| compound | symmetry | method | theoretical band gap [eV] | experimental value |
|---|---|---|---|---|
| Cs$_{6}$PbSe$_{4}$ | P6$_{3}$mc | HSE06 | 2.41 | - |
| Sr$_{3}$Ge$_{2}$O$_{7}$ | I4/mmm | r²SCAN | 2.23 | - |
| chalcopyrite LiInTe$_{2}$ | - | HSE06 | 2.29 | band gap 1.5 eV (tetragonal, direct) |
| MgMoN$_{2}$ | P6$_{3}$/mmc | r²SCAN | 0.84 | - |
| Ag$_{5}$Al$_{6}$ | C2/m | r²SCAN | 0.00 | - |
| La$_{3}$Co$_{2}$TlSn$_{6}$ | Cmmm | r2SCAN+rVV10 | 0.00 | - |
| 2H-TaTe$_{2}$ | P6$_{3}$/mmc | rev-vdW-DF2 | 0.00 | TaTe2 (C2/m): band gap 0 eV (metallic, no gap) |
| Rb3InBi2 | Ibam | r²SCAN | 0.41 | - |
| rock salt BaSe | Fm$\bar{3}$m | HSE06 | 2.81 | band gap 3.6 eV |
| sulphotsumoite (Bi$_{3}$Te$_{2}$S) | - | vdW-DF-cx | 0.00 | - |
| Ba$_{3}$MoN$_{4}$ | Pbca | HSE06 | 2.81 | - |
| AgPS | Pnma | r2SCANh | 0.87 | - |
| BaMnPF | P4/nmm | HSE06 | 1.92 | - |
| ZrMoMn | Cmcm | r²SCAN | 0.00 | - |
| Y$_{4}$Zr$_{3}$O$_{12}$ | P$\bar{1}$ | HSE06 | 5.83 | - |
| InGeS3 | P-31m | HSE06 | 1.91 | - |